* SrAuP (P63/mmc): WC elastic stiffness c44 33.30 GPa, Hill-averaged Poisson ratio 0.256, v<sub>L</sub> (polycrystal) 4.080 km/s, v<sub>t</sub> (polycrystal) 2.336 km/s, Debye temperature derived from elastic moduli 272.8 K
* monoclinic MnFeCo<sub>2</sub>Ni<sub>6</sub> (P2<sub>1</sub>/m): DFT (PBEsol) DOS within ~0.4 eV of E<sub>F</sub> 1.082 states/eV per atom, spin polarisation near the Fermi level -39.05 %, largest local magnetic moment (spin contribution) 3.009 Bohr magnetons
* hexagonal Ni<sub>2</sub>Ge (P-62m): hybrid DFT (HSE06) (remark: doubtful: it relaxed to a cell whose proportions differ from the given one's by over 8%) DOS within ~0.2 eV of E<sub>F</sub> 0.197 states/eV per atom
* InGa2Al3N6 (P3m1), -1.5% biaxial strain in the (0001) plane: DFT (PBEsol) ΔE vs. the undeformed cell 6.690 meV/atom, average in-plane normal stress (+ tensile, − compressive) -6.170 GPa
* tetragonal MoCo<sub>2</sub>Ni (I-4m2): SevenNet-l3i5 (machine-learned potential) V/N 11.8 Å³/atom
* tetragonal BaPtSi<sub>3</sub> (I4mm), biaxially strained by -4.5% in the (001) plane: DFT (PBEsol) V/N 18.1 Å³/atom
* rhombohedral Ge<sub>5</sub>STe<sub>4</sub> (R-3m): DFT (PBEsol) formation energy -0.11 eV atom⁻¹
* Cs3Cl2Br (P-6m2), +1.6% uniaxial strain along [0001]: GW (G0W0 from PBE) computed bandgap 6.83 eV
* monoclinic C<sub>8</sub>H<sub>4</sub>N<sub>2</sub> (P2<sub>1</sub>/c): HSE06+D3 V/N 11.4 Å³/atom; vs observed: volume 11.77 Å³/atom (293 K, diffraction)
* In3GaP2Sb2 (Cm): PET-MAD-S 1.6+D3(BJ) (machine-learned potential) Debye temperature derived from elastic moduli 249.6 K
* orthorhombic Ge<sub>2</sub>SnSiO<sub>8</sub> (Pmmm): DFT (r2SCAN) a 2.916 angstrom, lattice parameter b 6.250 angstrom, lattice constant c 6.361 angstrom, crystallographic density D<sub>x</sub> 6.016 g cm⁻³, average nearest-neighbor distance 1.858 angstrom, d<sub>min</sub>(O–first shell) 1.751 angstrom
* orthorhombic KNbS<sub>3</sub> (Amm2): RPA@r²SCAN (remark: doubtful: it includes the strain energy of another functional's geometry) formation energy -1.18 eV atom⁻¹
* tetragonal Mn<sub>5</sub>SeTe<sub>4</sub> (I-4m2), magnetic ordering: ferromagnetic: hybrid DFT (HSE06) largest local magnetic moment (spin contribution) 4.648 Bohr magnetons
* Li3BiSe4 (I-42m): hybrid DFT (HSE06) computed bandgap 1.41 eV
* TiMnFe4 (F-43m): DFT (r2SCAN) (remark: doubtful) formation energy -0.13 eV atom⁻¹
* rhombohedral SrLa<sub>2</sub>SnO<sub>6</sub> (R-3): PBEsol+D3 formation energy -2.91 eV atom⁻¹
* orthorhombic CuO (Cmce): rev-vdW-DF2 V/N 10.3 Å³/atom; vs observed: CuO (C2/c): volume 9.85 Å³/atom (diffraction)
* orthorhombic Mg<sub>3</sub>SSe<sub>2</sub> (Immm): MS0 formation energy -1.41 eV atom⁻¹
* SrMg5P4 (P-3m1): hybrid DFT (HSE06) computed bandgap 1.91 eV
* Pd2Al (P63/mmc): DFT (PBEsol) K<sub>0</sub> 181 GPa
* Pt8Ag (I4/mmm): DFT (PBEsol) crystallographic density D<sub>x</sub> 20.34 g cm⁻³, average nearest-neighbor distance 2.770 angstrom, a 8.320 angstrom, lattice constant c 3.937 angstrom, mean first-shell distance at the Pt site 2.918 angstrom
* rhombohedral Ga<sub>4</sub>Al<sub>3</sub>PAs<sub>6</sub> (R3m): SevenNet-0 (machine-learned potential) frequency of the lowest Γ-point optical mode (negative values denote imaginary frequencies) 34.12 cm-1
* hexagonal UCoGa (P-62m): DFT (r2SCAN) (remark: doubtful) V/N 16.6 Å³/atom
* Sc2ZrCo3 (P4/mmm): DFT (r2SCAN) (remark: doubtful) K<sub>0</sub> 112 GPa
* IrInS4 (P2/m): hybrid DFT (HSE06) computed direct gap E<sub>g</sub>,dir 1.800 eV
* trigonal CoPtF<sub>6</sub> (P-31c): hybrid DFT (HSE06) largest local magnetic moment (spin contribution) 2.722 Bohr magnetons
* triclinic C<sub>14</sub>H<sub>4</sub>F<sub>6</sub>N<sub>4</sub> (P-1): r²SCAN+D3(BJ)-ATM+SOC formation energy -0.49 eV atom⁻¹
* orthorhombic Fe<sub>2</sub>CoB<sub>2</sub> (Immm), at 10 GPa: DFT (PBEsol) longest Fe–neighbour distance in the first coordination sphere 2.696 angstrom, volumetric change -3.363 %
* rhombohedral CoPdO<sub>3</sub> (R3c), R3 configuration, 100% heteroatomic pairs: OFR2 DOS within ~0.4 eV of E<sub>F</sub> 0.576 states/eV per atom
* cubic Ti<sub>6</sub>IrPt (Pm-3): DFT-LDA DOS within ~0.2 eV of E<sub>F</sub> 1.340 states/eV per atom
* hcp Ru (P63/mmc), -1.6% biaxial strain in the (0001) plane: DFT (r2SCAN) (remark: without LO-TO splitting) highest-frequency Γ mode without LO–TO splitting 255 cm-1
* trigonal In<sub>5</sub>AlP<sub>5</sub>As (P3m1): hybrid DFT (HSE06) computed direct gap E<sub>g</sub>,dir 1.334 eV